First-principles data

compound & symmetry & case & method & remark & computed energy gap [eV] & expt. \\
\hline
W3MoS2Se6 & P3m1 & +0.75% biaxial strain in the (0001) plane & HISS & - & 0.77 & - \\
tetragonal Cs2 Hg1 S2 & I4/mmm & - & DFT-HSE06 & - & 3.11 & - \\
orthorhombic Al3 In2 Sb5 & Imm2 & - & DFT-HSE06 & - & 1.40 & - \\
trigonal Pt1 S2 Sn1 Te2 & P3m1 & ε_biax = +2% in the (0001) plane, all other strains zero & SCAN & - & 0.00 & - \\
Al3InSb2Bi2 & Fmm2 & - & DFT-HSE06 & - & 0.68 & - \\
rhombohedral Ag1 Ba2 Br6 Na1 & R3 & at 0.5 GPa & DFT-HSE06 & - & 4.36 & - \\
Ga2PAs & P3m1 & -0.5% biaxial strain in the (0001) plane & EV93 & - & 1.38 & unstrained Ga2PAs (alloy, F-43m): band gap 2.0 eV (300 K) \\
tetragonal Se2 Si1 & I-42d & - & DFT-HSE06 & - & 3.43 & Se2 Si1 (phase not stated): band gap 2.4 eV \\
Zr3N4 & R-3m & +1.6% biaxial strain in the (0001) plane & evGW0@r²SCAN & - & 1.56 & unstrained Zr3N4 (phase not stated): band gap 2.2 eV (approximate value) \\
triclinic C2 I1 N1 O1 & P-1 & - & rVV10 & - & 1.74 & - \\
tetragonal Br4 Cs2 I2 Mg1 Sr1 & I4/mmm & at the lattice parameters of Cs2CaMgI2Br4 & DD-r²SCANH & - & 6.60 & - \\
hexagonal Mn2 N1 & P63/mmc & at 2 GPa & DFT-PBEsol & - & 0.00 & - \\
monoclinic Fe2 Mg1 O3 & C2/m & - & PBEsol+DMFT & not the ground state & 3.17 & - \\
rhombohedral Br2 S1 Sr2 & R-3m & - & B1WC & - & 4.65 & - \\
rhombohedral Ni1 Pt1 & R-3m & ε_biax = +1% in the (11-20) plane & GAM & - & 0.00 & unstrained Pt0.5Ni0.5 (alloy, disordered fcc, Fm-3m): band gap 0 eV (a metal, no gap) \\
orthorhombic Br2 Cl3 Cs2 I1 Th1 & Fmm2 & - & DFT-HSE06 & - & 4.78 & - \\